Computed values

Formula	Symmetry	Case	Method	Remark	Result	measured
C9H11ClN2O	P-1	at 1 GPa	HSE06+D3	-	lattice constant a 6.878 Å; b lattice parameter 8.724 Å; cell length c 8.694 Å; mass density 1.473 g/cm3; average nearest-neighbor distance ⟨d_NN⟩ 1.126 Å; min. O–1NN distance 0.978 Å	C9H11ClN2O (P-1): a = 7.275, b = 8.882, c = 9.323 Å (single crystal, 293 K, single-crystal X-ray diffraction, on the paper's own axes)
Cs₂AuI₃Br₂	No. 2	-	hybrid DFT (HSE06)	-	ΔE_f -1.1 eV per atom	-
MoCoGe	P63mc	at 6 GPa	SCAN	-	density of electronic states g(E) within roughly 0.2 eV on either side of the Fermi level 0.942 states/eV per atom	-
Na6PNbS8	P-4m2	-	DFT (PBEsol)	doubtful	directionally averaged hole effective mass (harmonic mean) 7.497 m0	-
Bi₈Se₃	No. 166	-	TM	doubtful: it includes the strain energy of another functional's geometry	ΔE_f -0.2 eV per atom	-
PbHg₃SSe₃	No. 156	-1.5% isotropic strain within the (0001) plane	PET-MAD-S 1.6+D3(BJ) (machine-learned potential)	-	average volume per atom 30 A^3/atom	-
In₄NSb₃	No. 160	P = 3 GPa	hybrid DFT (HSE06)	-	density of electronic states g(E) within roughly 0.2 eV on either side of the Fermi level 0.125 states/eV per atom	-
La₂PdPtGa₂N₂	No. 11	-	DFT (r2SCAN)	-	ΔE_f -1.1 eV per atom	-
MgZnSiAl₂	No. 107	-	PET-OMAD-S (machine-learned potential)	-	ΔE_f 0.0 eV per atom	-
ordered Al₂SSe₁.₅Te₀.₅	No. 6	-	rev-vdW-DF2	doubtful: the gap is so narrow that the bands may be crossed or inverted	calculated direct gap E_g,dir 0.561 eV	-
TiSiO₄	No. 4	-	hybrid DFT (HSE06)	-	average of the 4 shortest interatomic distances from the Ti site 1.798 Å	-
In₂NAs	No. 160	in the unit cell of In₂NSb	MS2	-	density of electronic states g(E) within roughly 0.2 eV on either side of the Fermi level 0.244 states/eV per atom	-
Ba₄Rh₂AuZn	No. 187	-	vdW-DF3-opt1	-	calculated band gap 0.0 eV	-
Cu₂CdGeTe₄	No. 121	ε_[001] = +2%, uniaxial	PET-OMat-S (machine-learned potential)	-	E_strained − E_unstrained 1.164 meV/atom; uniaxial normal stress (compression negative) 0.634 GPa	-
AgHfNbC	No. 10	-	MACE-MPA-0 (machine-learned potential)	without LO-TO splitting	highest optical phonon frequency at Γ 508 1/cm	-
Mn₂CoPb	No. 216	-	DFT (r2SCAN)	-	ΔE_f 0.2 eV per atom	-
AuAg	No. 141	initial structure: I41/amd	DFT (PBEsol)	-	bulk modulus B 146 GPa	-
TlSb₂	No. 191	-	DFT (PBEsol)	-	density of electronic states g(E) within roughly 0.2 eV on either side of the Fermi level 0.492 states/eV per atom	-
Zr4AlCN4	Imm2	-	DFT (r2SCAN)	-	density of electronic states g(E) within roughly 0.2 eV on either side of the Fermi level 0.226 states/eV per atom	-
NiO₂	No. 141	-	r2SCAN+rVV10	-	density of electronic states g(E) within roughly 0.2 eV on either side of the Fermi level 0.532 states/eV per atom; E − E(P3̄m1) 242.2 meV/atom	-
HfNb2Si3Ge3	C2	-	SevenNet-l3i5 (machine-learned potential)	-	ΔE_f -0.4 eV per atom	-
tetragonal scheelite BiVO₄	-	-	HSE06+BSE	-	E_b (lowest direct exciton) 0.342 eV; optical gap (lowest bright exciton) 3.126 eV; BSE refractive index at 589 nm 2.713	BiVO4 (phase not stated): refractive index = 2.45 (at 670 nm, mean index)
GaSeBr₇	No. 7	ε_[100] = +2%, uniaxial	rev-vdW-DF2	-	average volume per atom 34 A^3/atom	unstrained GaSeBr7 (Pc): volume = 33.69 Å³/atom (208 K, diffraction)
L12-ordered CoPt₃	-	-	DFT (r2SCAN)	doubtful: the run may have ended in a false, metastable or unconverged electronic or spin state	density of electronic states g(E) within roughly 0.2 eV on either side of the Fermi level 1.350 states/eV per atom; average Fermi velocity 3.214 10⁵ m/s; near-E_F spin polarization -54.50 %; maximum spin magnetic moment on a single atom 2.252 μ_B	ordered moment = 1.64 μB (for Co, polarized neutron diffraction)
Se	Pnnm	-	rev-vdW-DF2	-	average volume per atom 29 A^3/atom	Se (P21/c): volume = 28.47 Å³/atom (173 K, diffraction)
CdI2-type SiS₂	-	-	r2SCANh	-	calculated band gap 2.3 eV	-
AlGa3Sn4S4	Pm	-	HSEsol	-	calculated band gap 0.0 eV	-
Mg2HgCdTe4	P3m1	-	MACE-MPA-0 (machine-learned potential)	-	polycrystalline shear modulus in the Voigt-Reuss-Hill approximation 12.58 GPa; Hill-averaged Young's modulus 33.56 GPa; second-order elastic constant C11 52.53 GPa; second-order elastic constant C12 28.53 GPa; second-order elastic constant C13 20.69 GPa; second-order elastic constant C33 57.93 GPa	-
Sr₂HfRhO₆	No. 225	P = 10 GPa	TASK	-	density of electronic states g(E) within roughly 0.2 eV on either side of the Fermi level 0.495 states/eV per atom	-
W₃VCrN₅	No. 160	P = 3 GPa	DFT (PBEsol)	not the ground state	dilatation ΔV/V -0.831 %	-
C₅FeO₅	No. 15	P = 2 GPa	TASK	doubtful	directionally averaged hole effective mass (harmonic mean) 7.140 m0	-
Rb₂N₂F	No. 12	under +1.2% shear between [001] and [010]	DFT (r2SCAN)	-	density of electronic states g(E) within roughly 0.2 eV on either side of the Fermi level 0.484 states/eV per atom; E_strained − E_unstrained 0.131 meV/atom; shear stress 0.157 GPa	-